1. Zr5C4 (R-3m), pH: 0: a Pourbaix diagram (r2SCAN, with tabulated energies of ions and oxides) thermodynamic driving force for aqueous decomposition at pH 0 and a potential of 0.34 V 3.48 eV atom⁻¹, atomic fraction lost to dissolution or gas evolution at pH 0 and 0.34 V (excluding O and H) 44 %, Pilling–Bedworth ratio for the O-containing solids formed at pH 0 and 0.34 V 1.4
2. FeIr4 (I4/m), pH: 0: a Pourbaix diagram (r2SCAN, with tabulated energies of ions and oxides) thermodynamic driving force for aqueous decomposition at pH 0 and a potential of 0.34 V 0.32 eV atom⁻¹, atomic fraction lost to dissolution or gas evolution at pH 0 and 0.34 V (excluding O and H) 20 %, Pilling–Bedworth ratio for the O-containing solids formed at pH 0 and 0.34 V 0.0